## SmAu2Si2 [I4/mmm], (100) slab, 4.3 Å slab
HSE12s results
work function Φ: 4.1 eV

## MgMoO$_4$ [C2/c, monoclinic], S$_{\mathrm{O}}$ center (2-fold site), 1 in 24
r2SCAN+D3(BJ) results
calculated maximum bandgap in the neighbourhood of the Fermi energy: 2.640 eV
calculated occupied-unoccupied gap: 2.640 eV
experimental value: MgMoO4 (C2/m): optical gap 4.97 eV (the energy at which the edge's Urbach tails converge, from 100 to 500 K, by optical absorption, on a single crystal)

## MgAg$_2$InF$_7$ weberite, Cd$_{\mathrm{In}}$ center, 1 in 4
DD-r2SCANH results
calculated maximum bandgap in the neighbourhood of the Fermi energy: 3.242 eV
calculated occupied-unoccupied gap: 2.291 eV
M$_{tot}$ per cell: 1 μB
highest spin magnetic moment among all atomic sites: 0.710 μB

## TiNbW2N4 [Amm2], neutral missing W atom (V_W) (site 1 of 2), supercell of 24 atoms
r2SCAN results
average displacement of first-nearest-neighbor atoms away from the defect site: 0.124 Å
largest host-atom relaxation distance: 0.159 Å

## K2CdGeSeS3 [Cm]
PBEsol results
E$_f$: -0.9 eV/atom

## CaTiO3 [R-3], (10-11) surface, 8.7 Å film
HSE06 results
conduction band minimum below the vacuum level: 0.9 eV

## Th$_4$N$_2$Bi$_2$SO [C222, orthorhombic]
r2SCAN results
average electron effective mass: 0.32 m_0

## SrLa3Ag2Zn2 [Cm]
vdW-DF2 results
DOS within ~0.4 eV of E$_F$: 0.963 states/eV per atom

## YAu$_4$ [C2/m, monoclinic], Ag$_{\mathrm{Au}}$ center, 1 in 24
r2SCAN results
DOS within ~0.4 eV of E$_F$: 0.270 states/eV per atom

## GaAl$_5$PAs$_5$ [R3, rhombohedral], neutral V$_{\mathrm{As}}$ center (site 3 of 3), 24-atom cell
PBEsol results
remark: doubtful
M$_{tot}$ per cell: 0.404 μB
highest spin magnetic moment among all atomic sites: 0.031 μB

## In3PAs2 [I-4m2], (100) surface, 8.5 Å film
PET-MAD-S 1.6+D3(BJ) (machine-learned potential) results
surface energy per unit area: 0.7 J/m^2

## scheelite-type YVO$_4$ [I4$_1$/a, tetragonal], Ni$_{\mathrm{V}}$ center, 25% Ni
PBEsol results
remark: doubtful: the cells may be in different spin or electronic states, so their differences needn't come from the stated change
calculated occupied-unoccupied gap: 0.082 eV